First-principles data

When H2MgO2 (Cm, no. 8) is calculated with vdW-DF-cx, the ΔE vs. competing phases is 8 meV/atom.
When AgI (P63/mmc, no. 194) is calculated with HSE06, the theoretical energy band gap is 2.0 eV. When AgI (P63mc) is measured, the band gap is 2.8 eV.
When CrGeO4 (C2/m, no. 12) is calculated with r2SCAN+U, the maximum on-site magnetic moment is 1.79 μ_B, the magnetization is 0.41 T, the abs((N_↑ − N_↓)/(N_↑ + N_↓)) at EF is 100 % and the energy gain of the FM state over the most stable alternative spin configuration is 6 meV per magnetic atom.
When Fe2GaMn (P4/mmm, no. 123) is calculated with r2SCAN, the magnetization allowing for noncollinear spins is 1.40 T and the stabilization energy of the lowest collinear or noncollinear state relative to the ferromagnet is 28 meV per magnetic atom.
We ran r2SCAN on BaGdH6Rb (P21, no. 4) and found that its theoretical smallest direct band-gap energy Eg,dir is 3.56 eV.
When CsBr2F (P4/mmm) is calculated with r2SCAN+rVV10, the cell volume per atom is 32 Å³/atom.
We ran r2SCAN+rVV10 on AsLi2Na (Fm-3m, no. 225) and found that its net magnetic moment μ is 0.0 μB per atom.
When AlO4P (I-4, no. 82) is calculated with diffusion Monte Carlo on cohesion (with LDA's fixed nodes), the diffusion Monte Carlo cohesive energy is 5.94 eV per atom.
When F3KTi (C2/m, no. 12) is calculated with r2SCAN+U, the density ρ is 3.23 g/cc and the ΔE vs. competing phases is 36 meV/atom.
We ran PBE0 on AlF6Li2Na (I41/acd, no. 142) and found that its net magnetic moment μ is 0.0 μB per atom.
When Mg2N3Nb (C2/c, no. 15) is calculated with DD-r2SCANH with spin-orbit coupling, the theoretical energy band gap is 1.3 eV.
We ran r2SCAN on Fe4Ni11S16 (I-42m, no. 121) and found that its net magnetic moment μ is 0.0 μB per atom.
We ran r2SCAN on Rb3CoS3 (P63/m) (remark: the magnetic order is undecided) and found that its net magnetic moment μ is 0.6 μB per atom.
We ran r2SCAN on F6MoSc (P-6, no. 174) and found that its density ρ is 3.56 g/cc, its ΔE vs. competing phases is 109 meV/atom and its cohesive energy per atom is 5.18 eV per atom.
When FHOZn (P63mc, no. 186) is calculated with r2SCAN+rVV10, the formation energy is -1.8 eV per atom.
We ran r2SCAN on Ba8(O2)9 (Immm) and found that its density ρ is 5.39 g/cc and its cohesive energy per atom is 4.46 eV per atom.
When F3FeNiO (Pmn21, no. 31) is calculated with r2SCAN+U, the maximum on-site magnetic moment is 3.87 μ_B, the magnetization is 0.00 T and the energy gain of the FM state over the most stable alternative spin configuration is -123 meV per magnetic atom.
When AgKO6V2 (C2, no. 5) is calculated with r2SCAN+U, the formation energy is -2.1 eV per atom.
We ran PBE on Ca2CoNi3 (R-3m, no. 166) and found that its net magnetic moment μ is 0.3 μB per atom.
When Ca2Fe2O5 (C2, no. 5) is calculated with r2SCAN+U+rVV10, the formation energy is -2.3 eV per atom. Measurements on Ca2Fe2O5 (Pnma) find a formation enthalpy of -2124.2 kJ/mol (298 K).
When AsCl6Rb (R-3m, no. 166) is calculated with r2SCAN+rVV10, the ΔE vs. competing phases is 33 meV/atom.
When BaCl3O3Re (Cc, no. 9) is calculated with r2SCAN+rVV10, the density ρ is 4.60 g/cc, the ΔE vs. competing phases is 17 meV/atom and the cohesive energy per atom is 4.89 eV per atom.
We ran r2SCAN+U+rVV10 on Fe3(HPO4)2(OH)5·2H2O (Cm, no. 8) (remark: the magnetic order is undecided) and found that its net magnetic moment μ is 0.2 μB per atom.
When F2Hg4O (Cc, no. 9) is calculated with r2SCAN+rVV10, the cell volume per atom is 20 Å³/atom.
We ran r2SCAN on MnPd2Zn (I4/mmm, no. 139) and found that its maximum on-site magnetic moment is 4.10 μ_B, its magnetization is 0.00 T, its abs((N_↑ − N_↓)/(N_↑ + N_↓)) at EF is 0.0 % and its energy gain of the FM state over the most stable alternative spin configuration is -66 meV per magnetic atom.
When Ag2O4Sm (I41/a, no. 88) is calculated with PBE (remark: 4f moments left out), the maximum on-site magnetic moment is 0.12 μ_B, the magnetization is 0.08 T, the abs((N_↑ − N_↓)/(N_↑ + N_↓)) at EF is 29 % and the energy gain of the FM state over the most stable alternative spin configuration is 2 meV per magnetic atom.
We ran PBE on AuS2Sc (R-3m, no. 166) and found that its net magnetic moment μ is 0.0 μB per atom.
When Hf2P5Pa2Th (R-3m, no. 166) is calculated with r2SCAN, at 300 K with vibrations, the phonon-corrected volume V at 300 K from the r2SCAN meta-GGA is 20.99 Å³/atom.
We ran r2SCAN on LiMoO4Rb (Cc, no. 9) and found that its density ρ is 3.25 g/cc, its ΔE vs. competing phases is -13 meV/atom and its cohesive energy per atom is 5.07 eV per atom.
When NaCu3S3 (P-6m2) is calculated with r2SCAN (remark: the magnetic order is undecided), the maximum on-site magnetic moment is 0.34 μ_B, the magnetization is 0.09 T and the abs((N_↑ − N_↓)/(N_↑ + N_↓)) at EF is 5 %.
When Co2RhS4 (Imma, no. 74) is calculated with r2SCAN, the theoretical smallest direct band-gap energy Eg,dir is 0.52 eV.
We ran a study of an altermagnet's splitting in HSE06 (with r2SCAN's k-mesh correction) on Cr2F12GaK4 (I41md, no. 109) (remark: from a coarse k-mesh) and found that its HSE06-calculated average altermagnetic (AM) splitting of opposite-spin bands is 0.110 eV.